## L10 PtFe
DFT-LDA results
magnetic moment: 1.51 μB per atom
lab value: net moment = 1.7 μB/atom